[DFT (PBE)] Al2PSb (R3m), -0.5% equibiaxial strain in (0001): energy relative to the unstrained structure = 0.602 meV atom⁻¹, mean in-plane normal stress in the tension-positive convention = -0.683 GPa
[PET-OMat-S (machine-learned potential)] TiWO5 (Pm): cell volume per atom = 12.4 Å³/atom
[PET-OMat-S (machine-learned potential)] Hf3NbO8 (P-4m2), under 6 GPa pressure: cell volume per atom = 10.8 Å³/atom
[DFT (PBEsol)] ScTl3C3 (P6_3/mmc): theoretical electronic band gap = 0.00 eV
[PBE+D3(BJ)] Al4Se3S (P3m1): hole effective mass (harmonic mean over directions) = 0.459 m₀, Hill shear modulus = 18.95 GPa, Young's modulus (Voigt–Reuss–Hill average) = 47.35 GPa, elastic constant C11 = 97.25 GPa, elastic constant C12 = 26.42 GPa
[DFT (PBEsol)] Zn2STe (R3m) (remark: doubtful: the gap is so narrow that the bands may be inverted): electron band mass = 0.11 m₀
[GLLB-SC] ZrSiC2 (Cm): hole effective mass (harmonic mean over directions) = 1.854 m₀
[DFT (PBE)] MgCdGe2O6 (R3): cell volume per atom = 10.9 Å³/atom
[DFT (PBEsol)] GaSbP2 (Ima2): crystal density = 4.813 g/cm3, nearest-neighbor distance averaged over all atoms = 2.433 Å, a = 7.696 Å, cell length b = 9.602 Å, c-axis length = 9.466 Å, mean distance between the antimony site and the 4 closest atoms = 2.698 Å
[DFT (PBEsol)] lithium indium ditelluride (R3m), +2% equibiaxial strain in (0001): lattice strain perpendicular to the (0001) planes = -1.616 %
[DFT-LDA] Pb6SeS5 (C2/m), +1.5% equibiaxial strain in (010): cell volume per atom = 25.3 Å³/atom
[r2SCAN+D3(BJ)] HgMg3S2Se2 (Cmm2): electron band mass = 0.20 m₀
[PET-OMat-S (machine-learned potential)] rhombohedral BiFeO3 (R3c), -2% biaxial strain in the (10-10) plane (remark: not the ground state): cell volume per atom = 12.6 Å³/atom; vs expt.: unstrained BiFeO3 (R3c): volume = 12.47 Å³/atom (295 K, diffraction)
[DFT (PBE)] spinel trigermanium tetranitride: min. optical phonon freq. at Γ (imag. as negative) = 142.7 cm^-1, average high-frequency dielectric constant = 7.063, directionally averaged long-wavelength refractive index = 2.658, birefringence Δn (n_e − n_o) = 0.000; vs expt.: refractive index = 2.4 (Brillouin scattering combined with laser ultrasonics)
[DFT-LDA] FeSbS2Se2 (P-6m2) (remark: not the ground state): net magnetization = 0.30 μ_B/atom
[DFT (PBEsol)] IrPdSi2 (Pmn21): cell volume per atom = 14.3 Å³/atom